{"formula": "Ti3SeS2", "sg": "Cm, #8", "case": "under uniaxial strain of +1.6% in the [100] direction", "xc": "DFT (PBEsol)", "lattice parameter along the a axis [Å]": 8.763, "cell parameter along the b axis [Å]": 3.251, "c lattice constant [Å]": 6.532, "mass per unit volume [g/cm3]": 5.224, "avg. NN distance r_NN [Å]": 2.455, "distance from sulfur to the closest atom in its first coordination shell [Å]": 2.420}
{"formula": "GeSiN2O", "sg": "P21, #4", "xc": "r2SCAN meta-GGA", "remark": "doubtful", "harmonic average of the effective mass of holes over crystal directions [m₀]": 1.993}
{"formula": "Pb2ZrHfO6", "sg": "Fm-3m, #225", "xc": "DFT (PBEsol)", "formation energy [eV/atom]": -2.58}
{"formula": "Cd3SeTe2", "sg": "Imm2, #44", "case": "+1.5% biaxial (010) strain at constant perpendicular cell length", "xc": "bond-order (force field)", "E_strained − E_unstrained [meV per atom]": 4.232, "average of the two in-plane principal stresses (tension taken as positive) [GPa]": 1.378}
{"formula": "ceria (CeO2)", "sg": "Fm-3m", "xc": "DFT-LDA", "bulk modulus B [GPa]": 206, "experiment": "bulk modulus = 195 GPa (cubic fluorite, single crystal, high-pressure single-crystal XRD)"}
{"formula": "Fe5Co4Ni", "sg": "R-3m, #166", "xc": "MACE-MPA-0 (machine-learned potential)", "Hill shear modulus [GPa]": 92.12, "Hill-averaged Young's modulus [GPa]": 239.5, "elastic stiffness constant C11 [GPa]": 355.1, "elastic stiffness constant C12 [GPa]": 136.7, "elastic stiffness constant C13 [GPa]": 105.4, "elastic stiffness constant C33 [GPa]": 389.4}
{"formula": "InGaO3 II", "case": "at p = 3 GPa", "xc": "DFT (PBEsol)", "lattice parameter along the a axis [Å]": 3.312, "c lattice constant [Å]": 12.00, "mass per unit volume [g/cm3]": 6.775, "avg. NN distance r_NN [Å]": 1.981, "average distance from the Ga site to its 5 nearest neighbors [Å]": 1.928, "experiment": "InGaO3 (P63/mmc) at ambient pressure: a = 3.31, c = 12.039 Å (diffraction)"}
{"formula": "WSTe", "sg": "P63mc, #186", "xc": "HSEsol", "calculated energy band gap [eV]": 0.89}
{"formula": "Pd2PtNi5", "sg": "Cmmm, #65", "xc": "WC", "net spin moment [μB per atom]": 0.55}
{"formula": "Mg2Al5", "sg": "I4/mmm, #139", "case": "under uniaxial strain of +1.2% in the [110] direction", "xc": "DFT (PBEsol)", "lattice parameter along the a axis [Å]": 2.936, "c lattice constant [Å]": 28.91, "mass per unit volume [g/cm3]": 2.447, "avg. NN distance r_NN [Å]": 2.873, "distance from magnesium to the closest atom in its first coordination shell [Å]": 2.936, "longest Mg bond length in the first coordination shell [Å]": 3.023}
{"formula": "CoAg", "sg": "Pm-3m, #221", "xc": "DFT (PBEsol)", "net spin moment [μB per atom]": 0.80}
{"formula": "Ta2O5", "sg": "Cmmm", "case": "-1% biaxial strain in the (010) plane", "xc": "HSE06@PBE", "calculated minimum direct band gap [eV]": 4.704, "experiment": "unstrained Ta2O5 (Amm2): band gap = 4.0 eV (powder, diffuse reflectance)"}